First-principles data

With DFT (r2SCAN), we obtain for Cs2KRbMg2Cd2Sb4 in Fmm2 (+1.2% uniaxial strain along [100]) a conduction-band effective mass of 0.18 m0.
Calculations on Eu4PdCuZn2 in P-6m2, No. 187 with rVV10 yield a mean atomic volume of 28.7 Å³/atom.
Calculations on FeCo4Sn5 in P4/mmm, No. 123 with DFT (r2SCAN) (remark: doubtful: two programs disagree under PBEsol) yield an index of refraction at 589 nm of 2.894, an absorption index k at 589 nm of 3.045, an index of refraction at 193 nm of 1.212 and an absorption index k at 193 nm of 2.870.
Calculations on titanium nitride bromide in R-3m, No. 166 (+1.5% biaxial strain in the (0001) plane) with PET-OMat-S+D3(BJ) (machine-learned potential) yield a mean atomic volume of 16.3 Å³/atom. Measurements on unstrained TiNBr (Pmmn) find a volume of 18.26 Å³/atom (diffraction).
Calculations on MgZn3S2TeSe in Pm, No. 6 with DFT (r2SCAN) yield an a of 6.531 Å, a lattice parameter b of 4.032 Å, a unit-cell parameter c of 7.067 Å, a mass per unit volume of 4.382 g/cc, a mean nearest-neighbor separation of 2.409 Å and an angle β between the conventional lattice vectors a and c of 90.15 degrees.
Calculations on K2MnGeF6 in R-3, No. 148 with DFT (PBEsol) yield a total magnetic moment per atom of 0.50 μB per atom.
With MACE-MPA-0 (machine-learned potential), we obtain for NiNb4 in C2/m, No. 12 an E_f of 0.02 eV/atom.
With HISS, we obtain for manganese(II) selenide in P63/mmc, No. 194 (spins 90° spiral) a largest on-site spin moment of 4.392 Bohr magnetons.